DFT results

samarium oxyfluoride (space group R-3m, #166)
functional: DFT-r2SCAN
average volume per atom: 14 Å³ per atom

CrGeSe3 (space group R-3)
functional: r²SCAN+rVV10
average volume per atom: 23 Å³ per atom

LiScSiO4 (space group Pnma, #62)
functional: DFT-r2SCAN
average volume per atom: 11 Å³ per atom
measured: volume = 10.70 Å³/atom (diffraction)

Cu2HgO4 (space group C2/m, #12)
functional: DFT-r2SCAN
average volume per atom: 14 Å³ per atom

CaC6 (space group P63/mmc, #194)
functional: DFT-r2SCAN
average volume per atom: 10 Å³ per atom

BiS2 (space group C2/m)
functional: r²SCAN+rVV10
average volume per atom: 24 Å³ per atom

V5GaC2 (space group Immm)
functional: DFT-r2SCAN
average volume per atom: 11 Å³ per atom

PrRuAl4 (space group Pmma, #51)
functional: DFT-r2SCAN
average volume per atom: 19 Å³ per atom

LuPt2Si2 (space group I4/mmm, #139)
functional: DFT-r2SCAN
average volume per atom: 17 Å³ per atom
measured: volume = 16.67 Å³/atom (diffraction)

Y7Ga2Te2 (space group Imm2)
functional: r²SCAN+rVV10
average volume per atom: 28 Å³ per atom

gamma-germanium(IV) nitride (space group Fd-3m, #227)
functional: DFT-r2SCAN
average volume per atom: 10 Å³ per atom

Mg2Cd3TeS4 (space group Cmc21, #36)
functional: DFT-r2SCAN
average volume per atom: 26 Å³ per atom

ScGaN2 (space group Pna21, #33)
functional: DFT-HSE06
average volume per atom: 13 Å³ per atom

PtSbTe (space group P213, #198)
functional: DFT-PBEsol
average volume per atom: 23 Å³ per atom

In2MoO6 (space group P42/mnm)
functional: r²SCAN+U
average volume per atom: 12 Å³ per atom

Zn5SeS4 (space group I-4m2, #119)
functional: DFT-r2SCAN
average volume per atom: 20 Å³ per atom